Calculated properties

Fe13Ge3 [Pm-3m, #221]
functional: r²SCAN
volume: 12.0 Å^3/atom

AgAsIn2S2 [I-4m2, #119]
functional: HSEsol
volume: 25.1 Å^3/atom

Rh5Pt2 [C2/m]
functional: r²SCAN
volume: 14.2 Å^3/atom

K3NdO8P2 [P2_1/m, #11]
functional: r2SCAN+rVV10
volume: 14.0 Å^3/atom

Ga2Mn6Sn4Tm [P6/mmm, #191]
functional: r²SCAN
volume: 18.0 Å^3/atom

Er4Si3 [I-43d, #220]
functional: HSE
volume: 23.3 Å^3/atom

Au3In5La2 [Cmc2_1, #36]
functional: r²SCAN
volume: 24.0 Å^3/atom

Co3ScTi2 [P4/mmm, #123]
functional: r2SCAN+rVV10
volume: 13.9 Å^3/atom

Cu2MoO5 [C2/m, #12]
functional: r2SCAN+rVV10
volume: 13.0 Å^3/atom

hexagonal La2O2S [P-3m1, #164]
functional: r2SCAN+rVV10
volume: 19.7 Å^3/atom
lab value: volume 19.70 Å³/atom (diffraction)

orthorhombic ZnGeN2 [Pna21]
functional: r²SCAN
volume: 11.3 Å^3/atom
lab value: volume 11.40 Å³/atom (diffraction)

GeSc5Te4 [I4/m, #87]
functional: r2SCAN+rVV10
volume: 24.4 Å^3/atom

HP-Bi2O3
functional: r2SCAN+rVV10
volume: 15.5 Å^3/atom
lab value: Bi2O3 (P-421c): volume 16.91 Å³/atom (diffraction)

Ba2In3Pd [Cm, #8]
functional: r²SCAN
volume: 31.0 Å^3/atom

CoMn3Si [P2_13, #198]
functional: GGA-PBEsol
volume: 10.8 Å^3/atom

BaF5Ga [P2_12_12_1, #19]
functional: r²SCAN
volume: 13.9 Å^3/atom
lab value: volume 14.02 Å³/atom (diffraction)